Crystal & Space group & Case & Theory & Remark & Result & experiment \\
\hline
MgZn2Te3 & Cmc21 & - & CAM-B3LYP & without LO-TO splitting & maximum zone-center phonon frequency (no LO-TO splitting) 253 cm^-1 & - \\
tetragonal ordered Cd0.25Zn0.75Se & P-4m2, No. 115 & (110)-plane biaxial strain: -0.75% & DFT (r2SCAN) & - & E_strain 0.602 meV/atom; average in-plane stress (tensile positive) -0.538 GPa & - \\
trigonal Na3ClBr2 & P-3m1, No. 164 & at 0.5 GPa & SevenNet-l3i5 (machine-learned potential) & - & V/N 25.4 A^3/atom & - \\
cubic Rb2NaRhF6 & Fm-3m, No. 225 & - & hybrid DFT (HSE06) & - & lowest optical-branch frequency at the BZ center (negative for an imaginary mode) 73.02 cm^-1 & - \\
W2AlC & P63/mmc & -1.5% biaxial strain in the (10-10) plane & PET-MAD-S 1.6 (machine-learned potential) & without LO-TO splitting & maximum zone-center phonon frequency (no LO-TO splitting) 629 cm^-1 & - \\
tetragonal TiMnRu2 & P4/mmm, No. 123 & - & optB86b-vdW & - & theoretical Eg 0.00 eV & - \\
A15 Ta3Sn & - & (001)-plane biaxial strain: -2.4% & vdW-DF3-opt1 & - & V/N 17.8 A^3/atom & unstrained Ta3Sn (Pm-3n): volume = 18.36 Å³/atom (diffraction) \\
cubic MgTiRhTl & F-43m, No. 216 & - & PET-OMAD-S+D3(BJ) (machine-learned potential) & - & E_f -0.24 eV per atom & - \\
trigonal LaInGa & P3m1, No. 156 & - & AM05 & - & V/N 25.7 A^3/atom & - \\
trigonal HfTa2W3 & P-3m1, No. 164 & same cell size and shape as TiTa2W3 & DFT (PBEsol) & - & density of states within about 0.2 eV of the Fermi energy 0.924 states/eV per atom; Drude plasma energy ħω_p averaged over directions 6.916 eV; basal-plane Drude plasma energy ħω_p 7.055 eV; bare c-axis plasma frequency ωp,c 6.630 eV; ⟨ρλ⟩ (orientational average) 6.313 10⁻¹⁶ Ω m²; in-plane ρλ product 6.081 10⁻¹⁶ Ω m² & - \\
W2Mo & P4/mmm & - & hybrid DFT (HSE06) & - & theoretical Eg 0.00 eV & - \\
orthorhombic ordered Mg0.75Zn0.25O & Pmmm, No. 47 & at 16 GPa & hybrid DFT (HSE06) & - & theoretical minimum direct band gap 6.059 eV & - \\